Computed values

## AlBNSb (Pmm2), under 1.5 GPa
r2SCAN+D4 results
theoretical band gap: 0.0 eV

## MnZn5Te6 (P3m1)
DFT-PBE results
theoretical band gap: 0.3 eV

## WGeSi (C2/m)
BLYP results
theoretical band gap: 0.0 eV

## Cu2O (Pn-3m), under uniaxial strain of -3% in the [111] direction
HSE06+D3(BJ) results
theoretical band gap: 2.1 eV
expt.: unstrained Cu2O (Pn-3m): band gap 2.02 eV

## YMnGa (P4/nmm)
PW91 results
theoretical band gap: 0.0 eV

## GeBi2As2I2 (R-3m)
DFT-PBE results
theoretical band gap: 0.2 eV

## rutile-type MnF2
PBEsol+U results
theoretical band gap: 3.5 eV
expt.: band gap 9.0 eV (rutile)

## MoS2, isolated sheet
optB86b-vdW results
theoretical band gap: 1.8 eV

## SiGe (P-6m2), -1.5% (10-10) biaxial strain, out-of-plane dimension fixed
HSE06@PBE results
theoretical band gap: 0.7 eV
expt.: Si0.5Ge0.5 (alloy, amorphous): optical gap 1.45 eV (film, hydrogenated a-Si,Ge:H, about 50 at.% Ge, glow discharge, Tauc plot)

## double perovskite LiSr2ReO6 (Fm-3m)
r2SCAN+rVV10 results
theoretical band gap: 2.1 eV

## AlYO3 (P3m1), under 2 GPa
vdW-DF-cx results
theoretical band gap: 3.0 eV

## HfSnGe2O8 (I-4), under uniaxial strain of +0.8% in the [001] direction
mBJ results
theoretical band gap: 4.0 eV

## Cd5ZnSSe5 (Pm), +1.2% uniaxial strain along [010]
HSE06@PBE results
theoretical band gap: 1.3 eV

## TaWSe4 (P-6m2), (0001) in-plane biaxial strain of +1%
PBE+D3(BJ) results
theoretical band gap: 0.0 eV

## ZnTe (F-43m), -0.5% biaxial strain in the (001) plane
HSE06@PBE results
theoretical band gap: 1.9 eV
expt.: unstrained ZnTe (F-43m): band gap 2.39 eV (2 K)

## VTiO3 (Pm-3m), under 4 GPa
DFT-PBEsol results
theoretical band gap: 0.0 eV

## Pb2CoZnS4 (P4/mmm), under 2 GPa
WC results
theoretical band gap: 0.0 eV

## 2H-WTe2
GW (G₀W₀@PBE) results
theoretical band gap: 1.1 eV
expt.: WTe2 (Pmn21): band gap 0.07 eV (nanostructure, 1 layer, micro-focus laser ARPES at 30-40 K)

## In2GaAlAs2P2 (Pmm2)
HSE06@PBE results
theoretical band gap: 1.7 eV

## GeSiO4 (Cmmm), under uniaxial strain of +1.2% in the [001] direction
HSE06@PBE results
theoretical band gap: 4.9 eV

## hexagonal BN, +2% (0001) biaxial strain, out-of-plane dimension fixed
non-SCC DFTB+LJ (tight binding) results
theoretical band gap: 3.3 eV
expt.: unstrained BN (hexagonal, P63/mmc): band gap 6.4 eV (approximate)

## Pb2ZrTiO6 (P4mm)
GLLB-SC results
theoretical band gap: 4.2 eV

## hexagonal Ti3Sn
rSCAN results
theoretical band gap: 0.0 eV

## rhombohedral FeF3 (R-3c), +3% (0001) biaxial strain, out-of-plane dimension fixed
HSE03 results
theoretical band gap: 5.1 eV